crystal, symmetry, case, observed, theory, remark, result
Ga10P8SbAs, "Pm, monoclinic", -, -, PBE, -, unit-cell edge length a 6.853 Å; cell parameter along the b axis 3.961 Å; length of lattice vector c 16.34 Å; mass per unit volume 4.318 g/cc; average nearest-neighbor distance 2.396 Å; interaxial angle β in the conventional cell 98.00 deg
InGaO3, R32, +1.2% biaxial strain in the (0001) plane, "unstrained InGaO3 (β-Ga2O3 type, C2/m): band gap = 3.3 eV (approximate)", HSE06@PBE, -, calculated band-gap energy 2.73 eV
Ta2TiVO8, "Imm2, orthorhombic", -, -, PBE, -, atomic volume 11.4 A^3/atom
Sn2Si3Ge5, "Imm2, orthorhombic", -, -, SevenNet-0 (machine-learned potential), -, bulk modulus 54 GPa
Cu2O, Pn-3m, +2% uniaxial strain along [110], "unstrained Cu2O (cuprite, Pn-3m): electron mass = 1 m_e (single crystal, 1.2 K, magneto-absorption up to 32 T with exciton level fit)", PBEsol, -, electron band mass 0.97 m0
W3MoO12, "R-3, rhombohedral", "(11-20) in-plane biaxial strain of +2%, no out-of-plane cell relaxation", -, PBE, -, average nearest-neighbor distance 1.936 Å; minimum first-shell coordination distance d_min of O 1.929 Å; maximum first-shell bond length around oxygen 1.956 Å
Sn3S2Se4, R3, at 1 GPa, -, GW (G0W0@PBE), -, calculated band-gap energy 0.90 eV
Ge3Si7, "Cm, monoclinic", -1% (100) biaxial strain, -, Tersoff (force field), -, atomic volume 20.5 A^3/atom
CdHgS2, "P-6m2, hexagonal", -, -, r²SCAN, doubtful: it includes the strain energy of another functional's geometry, enthalpy of formation -0.28 eV atom⁻¹
HfNbC2, "P4/mmm, tetragonal", -, -, PET-MAD-S 1.6 (machine-learned potential), -, atomic volume 11.8 A^3/atom
BaSrNBr, R3m, -, -, SevenNet-l3i5 (machine-learned potential), -, enthalpy of formation -1.29 eV atom⁻¹
Ta2MoCo9, "R-3m, rhombohedral", +1.6% uniaxial deformation along [0001], -, PBEsol, -, unit-cell edge length a 5.045 Å; length of lattice vector c 18.71 Å; mass per unit volume 11.93 g/cc; average nearest-neighbor distance 2.456 Å; minimum first-shell coordination distance d_min of Mo 2.523 Å; maximum first-shell bond length around molybdenum 2.545 Å
FeNiSi4, "P4/mmm, tetragonal", -, -, PBEsol, -, electronic DOS in a window of about ±0.2 eV centered on the Fermi energy 0.434 states/eV per atom; modulus of rigidity (Hill average) 65.75 GPa; Hill Young's modulus E_H 176.2 GPa; C11 283.9 GPa; C12 107.2 GPa; C13 157.2 GPa
TiHf2NbO8, "C2/m, monoclinic", -, -, BLYP, -, largest single-site spin moment (m_max) 0.521 μ_B
L10-ordered GaMn, -, -, -, r2SCAN+rVV10, not the ground state; doubtful: it relaxed to a cell whose proportions differ from the given one's by over 8%, net spin moment 0.00 μ_B/atom
La (lanthanum), "Im-3m, cubic", -, -, rSCAN, doubtful: it includes the strain energy of another functional's geometry, energy with respect to the hexagonal close-packed structure 86.68 meV/atom
beta-stannous fluoride, "P212121, orthorhombic", -, -, SevenNet-l3i5 (machine-learned potential), -, total-energy difference E − E_P41212 0.00 meV/atom
La2Pd2GaAs, "Imm2, orthorhombic", -, -, PBEsol, -, enthalpy of formation -1.02 eV atom⁻¹
In2Hf2O7, "C2/m, monoclinic", -, -, PBEsol, without LO-TO splitting, highest-frequency Γ mode without LO–TO splitting 910 cm⁻¹
AlScO3, C2/m, -, -, MACE-MPA-0 (machine-learned potential), -, enthalpy of formation -3.43 eV atom⁻¹
GaAlP2, "Cm, monoclinic", -, -, PBEsol, -, enthalpy of formation -0.48 eV atom⁻¹
In2AlSb3, "P-3m1, trigonal", -, -, r²SCAN, -, electronic DOS in a window of about ±0.2 eV centered on the Fermi energy 0.538 states/eV per atom
15R-zinc sulfide, -, -, "volume = 19.85 Å³/atom (15-layer polytype, diffraction)", PBEsol, -, atomic volume 19.2 A^3/atom
PdAuSn6Bi2, P2, -1.2% biaxial strain in the (100) plane, -, PBEsol, -, unit-cell edge length a 6.595 Å; cell parameter along the b axis 6.479 Å; length of lattice vector c 6.605 Å; mass per unit volume 9.534 g/cc; average nearest-neighbor distance 2.818 Å; minimum first-shell coordination distance d_min of Pd 2.744 Å